Computed values

MoWNb2S4Se4 [Pmm2] was studied in rVV10, where its E_form equals -0.85 eV atom⁻¹.

Within BEEF-vdW, TaWGe [P4/nmm] is found to have an E_form of 0.02 eV atom⁻¹.

Within mBEEF, Co2NiAl3 [P4/mmm] is found to have an E_form of -0.71 eV atom⁻¹.

BeCdZn4S2TeSe3 [P1] was studied in r2SCAN, where its E_form equals -0.81 eV atom⁻¹.

RuRh2Zn [Cmmm] was studied in HSE06, where its E_form equals -0.09 eV atom⁻¹.

Within PBEsol, Pd2Pt2Al [C2/m] is found to have an E_form of -0.51 eV atom⁻¹.

As measured, AlB2 (P6/mmm) has a formation enthalpy of -16 kcal/mol (298 K). AlB2 [P6/mmm] was studied in PBEsol, where its E_form equals -0.07 eV atom⁻¹.

InAl3BSb5 [R3m] was studied in r²SCAN+SOC (remark: doubtful: it includes the strain energy of another functional's geometry), where its E_form equals 0.00 eV atom⁻¹.

Within TM, KAuC2 [P4/mmm] is found to have an E_form of 0.26 eV atom⁻¹.

As measured, Ni2Ge (Pnma) has a formation enthalpy of -110.1 kJ/mol, or -0.3804 eV/atom. dinickel germanide (Ni2Ge) [P63/mmc] was studied in HSE06, where its E_form equals -0.30 eV atom⁻¹.

As measured, FePd3 (Pm-3m) has a formation enthalpy of -63.99 kJ/mol, or -0.1658 eV/atom (high-temperature direct synthesis calorimetry). FePd3 [I4/mmm] was studied in SevenNet-l3i5 (machine-learned potential), where its E_form equals -0.06 eV atom⁻¹.

Ba4N2Se [Cmcm] was studied in r²SCAN+rVV10 (remark: doubtful: it includes the strain energy of another functional's geometry), where its E_form equals -1.10 eV atom⁻¹.

InGa5Se5S [Cm] was studied in r²SCAN+D4 (remark: doubtful: it includes the strain energy of another functional's geometry), where its E_form equals -0.69 eV atom⁻¹.

Within r2SCAN, MnAs4 [P-1] is found to have an E_form of -0.05 eV atom⁻¹.

Within LDA, CrGa [Cmcm] (remark: doubtful: it includes the strain energy of another functional's geometry) is found to have an E_form of 0.17 eV atom⁻¹.

Within HSE06, Hg4MgS4Se [R3m] is found to have an E_form of -0.49 eV atom⁻¹.

Sr2Al3GaS4Se4 [Pm] was studied in rev-vdW-DF2 (remark: doubtful: it includes the strain energy of another functional's geometry), where its E_form equals -1.37 eV atom⁻¹.

CaMg5Bi4 [P-3m1] was studied in mBEEF, where its E_form equals -0.40 eV atom⁻¹.

Within r2SCAN, Zr4Pt4PbGeSn2 [Cm] is found to have an E_form of -1.07 eV atom⁻¹.

BaHSI [P63mc] was studied in r²SCAN+D3(BJ)-ATM, where its E_form equals -1.61 eV atom⁻¹.

VTiCN [P4/nmm] was studied in vdW-DF-C09 (remark: doubtful: it includes the strain energy of another functional's geometry), where its E_form equals -1.41 eV atom⁻¹.

Within BLYP, hR24-tungsten triboride [R-3m] is found to have an E_form of -0.26 eV atom⁻¹.

TaW4Mo [Cmm2] was studied in vdW-DF (remark: doubtful: it includes the strain energy of another functional's geometry), where its E_form equals -0.02 eV atom⁻¹.

Within PET-OMAD-S (machine-learned potential), Ti2VCN2 [I4/mmm] is found to have an E_form of -1.47 eV atom⁻¹.